| compound | symmetry | system | method | remark | result | expt. |
|---|---|---|---|---|---|---|
| rock-salt VC | Fm-3m | - | DFT-r2SCAN | - | r2SCAN plasma frequency 6.30 eV; line resistivity at 8 nm linewidth and 300 K (square cross-section, r2SCAN) 39.7 μΩ-cm; phonon contribution to the resistivity at 77 K (Ziman formula, r2SCAN meta-GGA) 3.63 μΩ-cm; τ_Drude (300 K, r2SCAN) 3.6 fs; r2SCAN relative temperature coefficient of the electron-phonon resistivity, d(ln ρ)/dT, at 300 K 0.406 % per K; resistivity anisotropy ρ_max/ρ_min (r2SCAN) 1.00 | - |
| RbGd2CuS4 | Cmcm, no. 63 | - | Boltzmann equation in the hybrid HSE06 | - | off-diagonal share of the lattice thermal conductivity at 300 K in an HSE06 BTE calculation 5.76 %; phonon ⟨Γ/ω⟩ at 300 K (HSE06, BTE) 2.17 % | - |
| Al2VO5 | Cmcm, no. 63 | - | r2SCAN+U | - | E_f -3.01 eV/atom | - |
| VMo2Re | Immm, no. 71 | - | r2SCAN, for the best-conducting or the mean polarisation | above a zero of ε1 at 1.50 eV that is too damped to count | ħω_p of the lowest plasmon (most conductive polarisation or polarisation average) 11.39 eV | - |
| n = 2 Ruddlesden–Popper Sr3Ti2O7 | - | - | DFT-r2SCAN | - | high-frequency relative permittivity 4.90; frequency of the softest optical mode at the Brillouin-zone center 85 cm⁻¹; maximum phonon frequency ω_max at Γ (with NAC) 743 cm⁻¹ | electronic permittivity = 4.7 (powder, infrared reflectivity fit) |
| Ti5Al3N | P63/mcm | - | DFT-r2SCAN | - | net magnetic moment μ 0.00 μB/atom | - |
| Ti4Ni2O (100) surface | Fd-3m, no. 227 | - | DFT-r2SCAN | - | E_surf 2.43 J/m^2 | - |
| stannite-type CuZn2InS4 | - | - | Boltzmann equation in the hybrid HSE06 | - | off-diagonal share of the lattice thermal conductivity at 300 K in an HSE06 BTE calculation 1.06 %; κL anisotropy (max/min) at 300 K from the HSE06 phonon BTE 1.01; κL along the lowest-κ direction at 300 K (HSE06, BTE) 13.41 W/(m·K); phonon ⟨Γ/ω⟩ at 300 K (HSE06, BTE) 1.94 %; orientation-averaged phonon thermal conductivity at 300 K calculated with the HSE06 hybrid functional 13.45 W/(m·K) | - |
| Nb2SiC | P63/mmc, no. 194 | spin-orbit: if heavy | DFT-r2SCAN | - | line resistivity at 8 nm linewidth and 300 K (square cross-section, r2SCAN with any spin-orbit coupling correction) 26.9 μΩ-cm | - |
| Tl3Mn2F7 (001) surface | I4/mmm, no. 139 | - | DFT-r2SCAN | - | E_surf 0.16 J/m^2 | - |
| Zr15VO32 | P1 | - | r2SCAN+U | - | K0 202 GPa | - |
| BiZn2O2(AsO4) | Pnma, no. 62 | - | r2SCAN+rVV10 | - | E_f -1.54 eV/atom | - |
| Tb2MnC4 | Ibam | - | DFT-r2SCAN | - | shear modulus G 57 GPa; tensile modulus 149 GPa | - |
| Ba4BiAsO | I4mm | - | r2SCAN+rVV10 | - | density 5.74 g/cm³; energy above the convex hull of competing phases -5 meV per atom; E_coh 4.25 eV/atom | - |
| Lu2UO6 | Immm, no. 71 | - | DFT-HSE06 | - | net magnetic moment μ 0.00 μB/atom | - |
| SrMg14ZnO16 | I4/mmm | - | DFT-r2SCAN | - | lattice contribution to the thermal conductivity at 300 K, maximized over direction (Boltzmann equation, r2SCAN functional) 9.79 W/(m·K) | - |
| TiNb3O6 | R-3 | gap: HSE06, wavelength: 589, thickness: 500 | DFT-r2SCAN | - | calculated EP at the smallest direct gap 0.14 eV | - |
| Ca2InTaO6 | P21/c | - | r2SCAN, of the electrons alone, at long wavelengths | - | birefringence δ 0.023; optical refractive index 2.039 | - |
| V6AlSn | Pm-3 | - | DFT-r2SCAN | - | K0 121 GPa | - |
| Ba2ZnO3 | Immm, no. 71 | no spin | r2SCAN+rVV10 | - | density 6.19 g/cm³; E_coh 4.82 eV/atom | - |
| ZnBeO2 | Pna21, no. 33 | - | DFT-r2SCAN | - | density 4.89 g/cm³; energy above the convex hull of competing phases 27 meV per atom; E_coh 4.99 eV/atom | - |
| AsIO5 | C2/c, no. 15 | wavelength: 248, thickness: 2000, diameter: 80, bias: 5, gap: HSE06, bands: semilocal | HSE06, with r2SCAN's spin-orbit correction | - | calculated bandgap of the photodiode absorber 3.04 eV | - |
| AgCd2InS4 | I-42m, no. 121 | - | DFT-r2SCAN | - | density 4.78 g/cm³; E_coh 3.09 eV/atom | - |
| Y4ZnTe3 | Pm-3m, no. 221 | - | r2SCAN+rVV10 | - | ratio of the two largest principal plasma energies (smaller/larger) 1; solar absorptivity of a planar surface 53 %; daylight transmittance at a film thickness of 200 nm 0.00 %; −ε1/ε2 at 555 nm 0.00; reflectance at 555 nm 26 %; polarization contrast in reflectance at 555 nm 0 points | - |